DFT results

* rhombohedral perovskite CsGeBr$_3$: r2SCAN+rVV10 heat of formation -1.24 eV per atom
* triclinic Mn$_3$SbO$_6$ [No. 1]: r2SCAN+U net spin moment 0.40 μB/atom
* cubic CuBiBa$_2$O$_6$ [No. 225]: r2SCAN meta-GGA net spin moment 0.00 μB/atom
* orthorhombic FeTa$_2$Si$_2$ [No. 71], double counting: fixed, kelvin: 600: PBEsol+DMFT at 600 K with a fixed double counting, paramagnetic DMFT spectral gap in the paramagnetic state 0.0 eV, DMFT quasiparticle mass enhancement m*/m$_b$ 1.4, DMFT Sommerfeld coefficient per mole of formula units 12.7 mJ/(mol K²), DMFT long-time local moment along one axis in the paramagnetic state, maximum over sites 0.5 Bohr magnetons, largest unscreened (instantaneous) local moment along one axis within DMFT 1.75 Bohr magnetons
* Ba3Tm2S6 [R-3c]: the Hubbard-I limit (on PBEsol, with multiplets scaled to measurement) Hubbard-I f-ion valence 3, energy cost of promoting an electron from the occupied bands into the f states within Hubbard-I 3.3 eV
* tetragonal Mn$_2$LaB$_2$ [No. 139]: r2SCAN meta-GGA heat of formation -0.28 eV per atom
* cubic PdCsF$_3$ [No. 221], transition: Néel: r2SCAN linear response, mean field T_N^MFA (linear response) 990 K
* NaLu2AuO4 [P-3m1]: HSE06 hybrid DFT calculated band gap E$_g$ 3.69 eV
* trigonal AlTlSi$_2$Te$_6$ [No. 149]: HSEsol net spin moment 0.00 μB/atom
* RbK₃ZnO₃ [P1, No. 1]: DFT (PBEsol) atomic volume 20.8 Å^3/atom
* orthorhombic Pt$_5$K$_3$Ge [No. 74]: r2SCAN meta-GGA heat of formation -0.31 eV per atom
* tetragonal MgKAs [No. 129]: r2SCAN meta-GGA heat of formation -0.86 eV per atom
* monoclinic BaSe$_2$ [No. 15]: diffusion Monte Carlo on cohesion (with LDA's fixed nodes) diffusion Monte Carlo cohesive energy 4.01 eV per atom
* Ruddlesden-Popper Fe$_2$Sr$_3$O$_6$: HSE06 hybrid DFT highest magnetic moment on any atom 3.76 Bohr magnetons, J$_s$ 0.00 T, lowest energy among non-FM spin configurations, referenced to FM -191 meV per magnetic atom
* α-KHF2 [I4/mcm]: HSE06 hybrid DFT calculated smallest valence-to-conduction band separation at the same k-point 9.53 eV
* VReBr3Cl3 [P3]: r2SCAN+U highest magnetic moment on any atom 2.44 Bohr magnetons, J$_s$ 0.00 T, lowest energy among non-FM spin configurations, referenced to FM -25 meV per magnetic atom